When HfWSi (Pnma, No. 62) is calculated with r2SCAN meta-GGA, the enthalpy of formation is -0.65 eV per atom.
In experiments on IrTe2 (C2), the volume is 23.77 Å³/atom (100 K, diffraction). We ran r2SCAN+rVV10 on iridium ditelluride (Pa-3, No. 205) and found that its volume is 22.6 Å³/atom.
We ran r2SCAN meta-GGA on AgScHfO4 (Pmc21, No. 26) and found that its bulk modulus is 151 GPa.
We ran r2SCAN meta-GGA on the (1 0 0) surface of BaHgCd2GeS6 (Cc, No. 9) and found that its surface energy is 0.31 J m⁻².
When the (1 1 0) surface of K2NiO2 (I4/mmm, No. 139) is calculated with RPBE (remark: relaxed again to a volume 14% larger than its try's), the energy of adsorption of CO (GGA-RPBE) is -0.97 eV.
We ran r2SCAN+rVV10 on ThHf2N4 (Pnma, No. 62) and found that its density ρ is 11.67 g/cm³, its E_hull (compound itself excluded from the hull) is 30 meV/atom and its cohesive energy is 7.51 eV per atom.
We ran r2SCAN+rVV10, against HSE06's band edges on Te on I's site in Al16P8I13Br11 (P1) and found that its depth of the defect's deepest level from the nearer band edge is 1.03 eV, its acceptor ionization energy is 1.03 eV, its classical capture barrier height in the configuration coordinate diagram is 1.49 eV and its E_peak of the acceptor emission is 1.39 eV.
We ran RPBE on the (001) surface of Ni5GeBi (I4/mmm) (remark: relaxed again to a volume 12% larger than its try's) and found that its DFT (RPBE) adsorption energy for O* is 1.67 eV, its energy of adsorption of OH (GGA-RPBE) is 0.67 eV and its energy of adsorption of O minus that of OH using the Hammer–Hansen–Nørskov revised PBE (RPBE) functional is 0.99 eV.
When the (2 0 -1) surface of Cu7TiTa7TcN16 (C2/m, No. 12) is calculated with r2SCAN meta-GGA, the surface energy is 1.13 J m⁻².
When WNi12Sn2Te2 (Amm2, No. 38) is calculated with DFT (PBEsol), the density ρ is 9.71 g/cm³, the E_hull (compound itself excluded from the hull) is 22 meV/atom and the electronic density of states at the Fermi level N(EF) is 0.71 per eV per atom.
When Ba2PaSb3 (C2/m, No. 12) is calculated with DD-r2SCANH with spin-orbit coupling, the computed band-gap energy is 1.04 eV.
When BiSc3Ti5O16 (C2/m, No. 12) is calculated with r2SCAN meta-GGA, the enthalpy of formation is -3.24 eV per atom.